[LDA] monoclinic Mg1 O3 Zn2 (C2/m): unit cell dimension a = 9.387 Å, b lattice parameter = 4.199 Å, c-axis length = 5.938 Å, ρ = 6.072 g cm⁻³, average nearest-neighbor distance = 2.091 Å, angle between the a and c axes of the conventional cell = 108.4 deg
[PBE] trigonal ordered LiCl0.5Br0.5 (P3m1): computed widest band gap in the vicinity of the Fermi level = 5.213 eV, computed energy gap between occupied and unoccupied states = 5.213 eV
[PBE] smithsonite (ZnCO3) (R-3c): formation energy per atom = -1.5 eV atom⁻¹; vs lab value: formation enthalpy = -812.78 kJ/mol, or -1.6848 eV/atom (298.15 K)
[PBE] monoclinic Ge1 Hg2 Se4 (C2): atomic volume = 28 Å³/atom; vs lab value: Ge1 Hg2 Se4 (I-4): volume = 25.87 Å³/atom (150 K, diffraction)